First-principles data

When trigonal barium disilicide (at p = 2 GPa) is calculated with PET-OMAD-S (machine-learned potential), the C44 is 56.04 GPa, the ν (Hill average) is 0.249, the polycrystalline P-wave velocity is 4.941 km s⁻¹, the transverse sound velocity vt of the polycrystalline aggregate is 2.855 km s⁻¹ and the Debye temperature derived from elastic moduli is 328.6 K. In experiments on BaSi2 (Pnma) at ambient pressure, the longitudinal speed of sound is 4.1 km/s (measured sound velocity) and the Debye temperature is 260 K.

We ran DFT (r2SCAN) on La2PtMgN (space group P4/mmm, #123) and found that its formation energy from the elements is -1.0 eV atom⁻¹.

When Sc4GaN5 (space group Immm, #71) is calculated with DFT (r2SCAN), the transverse sound velocity vt of the polycrystalline aggregate is 5.536 km s⁻¹ and the Debye temperature derived from elastic moduli is 817.4 K.

We ran DFT-LDA on LiC (space group Immm, #71) (remark: doubtful: it includes the strain energy of another functional's geometry) and found that its formation energy from the elements is 0.1 eV atom⁻¹. As measured, LiC (Immm) has a formation enthalpy of -14.2 kcal/mol for Li2C2, or -0.154 eV/atom (orthorhombic).

When Ba3SrZn2S6 (space group Cm) is calculated with PET-OMat-S (machine-learned potential) (remark: without LO-TO splitting), the highest phonon wavenumber at q = 0 (without LO–TO splitting) is 288 cm⁻¹.

We ran DFT (PBEsol) on TiPtRu2 (space group P4/mmm, #123) and found that its ρ(300 K) is 18 μΩ cm.

When Hf2NiSn3 (space group R-3m, #166) is calculated with rMS-RPBEl, the V/N is 20 Å^3/atom.

We ran DFT (PBEsol) on Co2Ga2Ge (space group P-3m1, #164) (remark: without LO-TO splitting) and found that its highest phonon wavenumber at q = 0 (without LO–TO splitting) is 283 cm⁻¹.

When Hf3Mn2In (space group Cmmm, #65) (using the Hf3Ti2In cell parameters) is calculated with DFT (r2SCAN), the total magnetic moment per atom is 0.9 Bohr magnetons per atom.

We ran DFT (r2SCAN) on Sn2SeS (space group C2/m, #12) and found that its softest optical mode frequency at q = 0 (negative if unstable) is -73.14 cm⁻¹.

When TiRuGe (space group P6_3/mmc, #194) is calculated with r2SCAN+D3(BJ)+SOC, the formation energy from the elements is -0.6 eV atom⁻¹.

When TiCrSi4C6 (space group Pmm2, #25) is calculated with DFT (PBEsol), the V/N is 11 Å^3/atom.

When Na2H2ClF3 (space group Pm) (+4.5% biaxial strain in the (001) plane) is calculated with MACE-MPA-0 (machine-learned potential), the softest optical mode frequency at q = 0 (negative if unstable) is 55.67 cm⁻¹.

When Mg3Pd6Ag2Au (space group C2/m, #12) is calculated with PET-OMAD-S (machine-learned potential), the V/N is 15 Å^3/atom.

We ran CHGNet 0.3.0 (machine-learned potential) on Ni4N (tetranickel nitride) (space group Pm-3m, #221) (+1.2% isotropic strain within the (001) plane) and found that its V/N is 10 Å^3/atom.

We ran HISS on TaSi5Mo2Ru4 (space group I4/mmm, #139) and found that its calculated band gap is 0.0 eV.

When CdY2Ag (space group P4/mmm) is calculated with DFT-LDA, the electronic DOS in a window of about ±0.2 eV centered on the Fermi energy is 1.020 states/eV per atom and the Fermi velocity averaged over the Fermi surface is 2.727 10⁵ m/s.

When MgCd4Te5 (space group I-4m2) (-3% biaxial strain in the (001) plane, other dimensions held) is calculated with PET-OMat-S (machine-learned potential), the softest optical mode frequency at q = 0 (negative if unstable) is 25.16 cm⁻¹.

When Co2Sn3Pb (space group Fmm2, #42) is calculated with DFT-LDA, the softest optical mode frequency at q = 0 (negative if unstable) is 91.47 cm⁻¹.

We ran PET-OMAD-S (machine-learned potential) on NbCu3 (space group P4/mmm, #123) and found that its formation energy from the elements is 0.1 eV atom⁻¹.

When GeSi3 (space group P-6m2) is calculated with optPBE-vdW, the V/N is 21 Å^3/atom.

We ran LDA+U on Y2VAsO8 (space group I-4m2, #119) and found that its Voigt–Reuss–Hill shear modulus is 56.77 GPa, its Hill-averaged Young's modulus is 151.3 GPa, its C11 is 271.7 GPa, its C12 is 52.58 GPa, its C13 is 97.11 GPa and its C33 is 342.2 GPa.

We ran DFT (PBEsol) on BaPdGa (space group P-6m2, #187) and found that its electronic DOS in a window of about ±0.2 eV centered on the Fermi energy is 0.789 states/eV per atom, its Fermi velocity averaged over the Fermi surface is 4.407 10⁵ m/s, its Voigt–Reuss–Hill shear modulus is 8.48 GPa, its Hill-averaged Young's modulus is 24.13 GPa, its C11 is 79.35 GPa and its C12 is 70.56 GPa.

We ran PET-MAD-S 1.6 (machine-learned potential) on V2PdAuS4 (space group P-3m1) and found that its softest optical mode frequency at q = 0 (negative if unstable) is 45.80 cm⁻¹.